According to rev-vdW-DF2, SnS [P21/m] (-1% biaxial strain in the (001) plane) has a volume per atom of 24 A^3/atom. In the lab, unstrained SnS (Pnma) shows a volume of 24.54 Å³/atom (diffraction).